Calculated properties

Calculations on Pb2ZrTiO6 (space group I4mm) (-2.4% biaxial strain in the (001) plane, other dimensions held) with LDA (remark: doubtful) yield an electron effective mass m* of 0.73 m₀.
Calculations on oldhamite (CaS) (+1% uniaxial strain along [001]) with PET-OMAD-S (machine-learned potential) yield a volume per atom of 22 Å³/atom. Experimentally, unstrained CaS (Fm-3m) has a volume of 23.03 Å³/atom (diffraction).
Calculations on NbMoSe3Te (space group P3m1) with MACE-MPA-0 (machine-learned potential) (remark: doubtful: it includes the strain energy of another functional's geometry) yield an enthalpy of formation of -0.6 eV atom⁻¹.
With r2SCAN, we obtain for Fe4Ni (space group R-3m) an electronic density of states near the Fermi level (within about 0.2 eV) of 0.814 states/eV per atom, a spin polarisation of the electronic states near the Fermi level of -67.69 % and a maximum site-projected spin moment of 2.968 μ_B.